Simulation summary

Crystal & Space group & Case & Functional & Remark & Ionization potential [eV] & observed \\
\hline
Cd$_2$IP(11$\bar{2}$0) slab & P3m1 & film thickness 6.5 Å & PBE & - & 5.31 & - \\
CdMgSSe(11$\bar{2}$0) slab & P3m1 & film thickness 4.2 Å & PBEsol & - & 6.36 & - \\
Si & Ia-3 & (110) surface, 9.3 Å film, hydrogen-capped & HSE06 & - & 4.90 & - \\
BrGePPb & Pmn2$_1$ & 2D slab, layer count 1 & LDA & - & 5.47 & - \\
HZO(001) slab & P2$_1$ & film thickness 5.3 Å & PBE & - & 4.63 & - \\
C & - & O substituting for C in a sheet, 1 in 32 & PW91 & - & 4.00 & - \\
corundum-type In2O3 & R-3c & (0001) surface, 7.4 Å film & PBE & - & 6.55 & In2O3 (Ia-3): ionisation energy 8.15 eV \\
Hf$_2$S$_6$Zr & P$\bar{3}$1m & 2D slab, layer count 1 & PBE & - & 6.37 & - \\
beta-lead(II) oxide & - & 2D slab, 2-layer slab & LDA & - & 5.03 & - \\
m-zirconia(001) slab & - & film thickness 8.0 Å & HSEsol & doubtful: the cells may differ in a second way, such as a distortion that only some of them made, so their differences needn't come from the stated change & 8.23 & - \\
Ga3Al2P5 & R3m & (11-20) surface, 7.8 Å film & revPBE & - & 5.32 & - \\
Al$_3$AsP$_2$(010) slab & Imm2 & film thickness 17.6 Å & HSE06@PBE & - & 5.94 & - \\
beta-GaSe & P63/mmc & sheet, 2 layers & PBE+D3 & - & 5.43 & GaSe (P-6m2): ionisation energy 5.4 eV (ultraviolet photoemission in ultrahigh vacuum) \\
arsenopyrite iron arsenic sulfide(010) slab & - & film thickness 5.6 Å & PBE & doubtful & 4.96 & - \\
sinoite (disilicon dinitride oxide) & - & (110) surface plane, film thickness 9.4 Å & PBE+D3 & - & 6.68 & - \\
titanium orthosilicate(100) slab & Cmmm & film thickness 12.5 Å & PBEsol+U & - & 7.69 & - \\